Calculated properties

r2SCAN predicts that AcMnC [P4/nmm] has a density of 8.18 g/cc, a ΔE vs. competing phases of 86 meV atom⁻¹, a cohesive energy (E$_{coh}$) of 4.83 eV per atom and an electronic density of states at the Fermi level N(E$_F$) of 0.29 per eV per atom.
r2SCANh predicts that ordered Mg$_{0.25}$Zn$_{0.75}$S [P$\bar{4}$3m] has a total magnetic moment per atom of 0.00 μB per atom.
r2SCAN predicts that LiCu$_2$Ge [Fm$\bar{3}$m] has a density of 6.91 g/cc, a cohesive energy (E$_{coh}$) of 3.48 eV per atom and an electronic density of states at the Fermi level N(E$_F$) of 0.226 per eV per atom.
r2SCAN gives Sc$_2$Pt [Pnma] a modulus of rigidity of 29 GPa and a modulus of elasticity in tension of 79 GPa.
r2SCAN gives TbCd2 [P6/mmm] (remark: 4f moments left out) a maximum local moment m$_{max}$ of 0.08 Bohr magnetons, a μ_0M_s of 0.02 T, a Fermi-level spin polarization magnitude of 14 % and a FM stabilisation energy against the most favourable competing order of 1 meV per magnetic atom.
r2SCAN predicts that Sb2Se3 [I-43d] has a density of 4.49 g/cc, a ΔE vs. competing phases of 80 meV atom⁻¹ and a cohesive energy (E$_{coh}$) of 2.74 eV per atom. Measurements on Sb2Se3 (Pnma) find a density of 5.81 g/cm³ (300 K) and a cohesive energy of 2.82 eV per atom (heats of formation).
r2SCAN+rVV10 gives MgBeTe$_2$ [Pmc2$_1$] a heat of formation of -0.69 eV per atom.
HSE06 predicts that Ti3Rh3Sb2As [Imm2] has a computed minimum vertical gap between the valence and conduction bands of 1.66 eV.
G0W0 with the Bethe-Salpeter equation (from r2SCAN) gives CdAlCl$_4$ [P$\bar{3}$] (remark: estimated for the indirect exciton, with the direct one at 4.42 eV) a computed G0W0+BSE optical gap of 4.13 eV.
r2SCAN gives CaMgSiO$_4$ [P$\bar{1}$] a total magnetic moment per atom of 0.00 μB per atom.
r2SCAN gives NaPN2 [R-3m] a heat of formation of -0.34 eV per atom.
r2SCAN+U predicts that Na$_6$Mn$_2$Cl$_{11}$ [P$\bar{1}$] has a heat of formation of -1.81 eV per atom.
r2SCAN predicts that Ag2HgSnTe4 [I-42m, No. 121] has a computed energy band gap of 0.00 eV.
r2SCAN+U predicts that TlCoCl3 [P63/mmc] has a density of 4.96 g/cc and a ΔE vs. competing phases of 16 meV atom⁻¹.
r2SCAN+U predicts that NiMnCr$_2$O$_6$ [R3] has a computed energy band gap of 1.69 eV.
PBE predicts that ThSnF$_6$ [P3] (compare: mixture) has a volume per atom (PBE) of 17.66 A^3/atom and an energy of formation calculated with the PBE functional of -3.389 eV per atom.
r2SCAN gives Rb$_3$MnO$_3$ [P$\bar{1}$] a heat of formation of -1.66 eV per atom.
r2SCAN predicts that Pd3Pt3In2Ge [P-62m] has a total magnetic moment per atom of 0.00 μB per atom.
PBE gives Ag$_2$Te [P6$_3$/m] a density of 3.59 g/cc, a ΔE vs. competing phases of 53 meV atom⁻¹ and a cohesive energy (E$_{coh}$) of 2.49 eV per atom. When Ag2Te (P21/c) is measured, the cohesive energy is 2.82 eV per atom (heats of formation). When Ag2Te (orthorhombic) is measured, the density is 8.4 g/cm³ (298 K).
HSE06+D3 gives KLa2I5 [I4/mcm] a computed minimum vertical gap between the valence and conduction bands of 0.77 eV and a density of 5.65 g/cc.
r2SCAN+rVV10 predicts that MgAl2S4 [I-4] has a cell volume per atom of 21.8 A^3/atom. When MgAl2S4 (Pnma) is measured, the volume is 19.10 Å³/atom (diffraction).
r2SCAN predicts that AgBiCr$_2$O$_6$ [Imm2] has a heat of formation of -1.60 eV per atom.
r2SCAN predicts that Th$_3$CoIr$_2$Ga$_3$ [P$\bar{6}$2m] (spin polarisation off) has a modulus of rigidity of 48 GPa and a modulus of elasticity in tension of 130 GPa.
r2SCAN gives LiPrTiO$_4$ [P4/nmm] a QTAIM atomic charge q(O) of -1.34 e.
r2SCAN predicts that Cs$_2$Pt$_3$S$_4$ [Fmmm] has a heat of formation of -0.90 eV per atom.
PBE gives CsSmCdTe$_3$ [Cmcm] a cell volume per atom of 40.1 A^3/atom. As measured, it has a volume of 37.87 Å³/atom (293 K, diffraction).
r2SCAN gives ThTaN$_3$ [Imma] a total magnetic moment per atom of 0.00 μB per atom.
PBE predicts that Ti$_2$AlB$_6$ [P6/mmm] has a compression modulus of 225 GPa.
r2SCAN predicts that Rh2Ge3Te3 [R-3] has a density of 7.37 g/cc, a ΔE vs. competing phases of -18 meV atom⁻¹ and a cohesive energy (E$_{coh}$) of 4.09 eV per atom.
PBE predicts that LiMnFeGe [F$\bar{4}$3m] has a heat of formation of -0.10 eV per atom.
r2SCAN+D4 predicts that ordered C$_3$OBr$_2$Cl [P2$_1$/c] has a total magnetic moment per atom of 0.00 μB per atom.
r2SCAN+U+rVV10 predicts that Mn2Se2O7 [C2] has a computed energy band gap of 1.40 eV.